DFT results

We ran PW91 on full-Heusler MnCo2Ge (remark: doubtful: the average over energy may be far from the value at the Fermi level itself, and can even change the other way) and found that its spin polarization near the Fermi level is 70.16 %.

When the (110) surface plane of AlCu (P4/mmm) (11.8 Å slab) is calculated with DFT-PBEsol, the average distance from each atom to its closest neighbor is 2.556 Å, the slab thickness between the outermost nuclei is 10.10 Å and the shortest interatomic distance d_min is 2.500 Å.

When the (100) surface plane of Na3HF2 (C2/m) (15.1 Å slab) is calculated with DFT-PBEsol, the calculated minimum direct band gap is 3.686 eV.

We ran WC on AlNbO4 (Cmc21) (remark: doubtful) and found that its orientationally averaged effective hole mass (harmonic average) is 1.447 m0.

We ran PBE+D3(BJ) on a 2D sheet of ZrSSe (P3m1) (5-layer-thick film) (remark: doubtful) and found that its VBM depth below vacuum is 5.68 eV.

In experiments on HfC (phase not stated), the mean surface energy is 1.825 J/m² (1773 K, multiphase equilibrium). We ran DFT-PBE on the (110) surface plane of rock-salt HfC (8.1 Å slab) (remark: doubtful: it includes the strain energy of another functional's geometry) and found that its specific surface energy is 3.71 J m⁻².

When the (110) surface plane of Ge (H-terminated 4.0 Å slab) is calculated with SCAN (remark: doubtful: it includes the strain energy of another functional's geometry), the surface energy referenced to the bulk and molecular H2 is 0.361 J m⁻².

We ran HSE06@PBE on the (110) surface of GaPO4 (C2221) (4.8 Å film) and found that its VBM depth below vacuum is 9.67 eV.

We ran DFT-PBEsol on a neutral nitrogen-site vacancy (site 1 of 3) in Sc3In2N5 (C2/m) (30 atoms per supercell) and found that its average outward movement of the atoms coordinating the defect site is 0.048 Å and its maximum host-atom displacement is 0.149 Å.

When rhenium incorporated on the molybdenum sublattice (site 1 of 3) in WMo3S5Se3 (Cm) (site fraction 1/6) is calculated with r2SCAN+rVV10, the ΔE_sub is 1.86 eV.

Measurements on CdSe (F-43m) find a = 6.052 Å (cubic) and a density of 5.66 g/cm³ (zinc blende). We ran DFT-PBE on zinc-blende CdSe (F-43m) and found that its length of lattice vector a is 6.201 Å, its crystallographic density D_x is 5.331 g/cm3, its average distance from each atom to its closest neighbor is 2.685 Å and its Cd–neighbour distance averaged over the 4 closest atoms is 2.685 Å.

When GaAl2PAs2 (I-4m2) is calculated with HSE06@PBE, the calculated minimum direct band gap is 2.034 eV.

We ran SevenNet-0 (machine-learned potential) on HfTi2Ni3Sn3 (Imm2) and found that its V/N is 18.1 Å^3/atom.

When phosphorus incorporated on the carbon sublattice (site 6 of 6) in SnSi5C6 (P3m1) (doped with 5.56% phosphorus) is calculated with DFT-PBEsol (remark: doubtful), the net magnetic moment of the simulation cell (spin only) is 0.250 μB and the maximum local spin moment is 0.016 μB.

We ran DFT-PBE on zinc-blende SiGe (F-43m) and found that its bulk elastic modulus is 74 GPa.

We ran DFT-PBE on the (010) surface plane of LiZrNbCu (Pmm2) (15.2 Å slab) and found that its mean density of states in a window of roughly ±0.2 eV centred on E_F is 0.920 states/eV per atom.

We ran DFT-PBE on a neutral nitrogen-site vacancy (next to 2 Si and 1 Ti) in TiSiN2O (Cc) (pure-element reservoirs, 30-atom supercell) and found that its E_f is 4.15 eV.

We ran DFT (LDA) on a 2D sheet of ZnSn3O4 (I4mm) (2-layer-thick film) (remark: doubtful) and found that its VBM depth below vacuum is 5.10 eV.

Experiment gives Cu2ZnSnSe4 (I-42m) a = 5.688, c = 11.401 Å (powder XRD). When Cu2ZnSnSe4 (I-42m) is calculated with DFT-PBEsol, the length of lattice vector a is 5.666 Å and the c is 11.32 Å.

When nitrogen incorporated on the oxygen sublattice (site 1 of 4) in orthorhombic LaTaO4 (doped with 12.5% nitrogen) is calculated with DFT-PBE (remark: doubtful), the maximum local spin moment is 0.495 μB.

When Y3AlN4 (R-3m) is calculated with DFT-PBEsol, the length of lattice vector a is 3.325 Å, the c is 32.11 Å, the crystallographic density D_x is 5.666 g/cm3, the average distance from each atom to its closest neighbor is 2.320 Å and the shortest interatomic distance d_min is 2.215 Å.

We ran PET-MAD-S 1.6 (machine-learned potential) on the (010) surface plane of CoTe2 (Pnnm) (12.4 Å slab) and found that its specific surface energy is 0.37 J m⁻².

We ran DFT-PBEsol on the (110) surface plane of half-Heusler LiCdAs (F-43m) (6.7 Å slab) (remark: doubtful: it includes the strain energy of another functional's geometry) and found that its specific surface energy is 0.67 J m⁻².

We ran PW91 on Sc4Al3Cu (Im-3m) (remark: doubtful: it includes the strain energy of another functional's geometry) and found that its formation energy per atom is -0.40 eV per atom.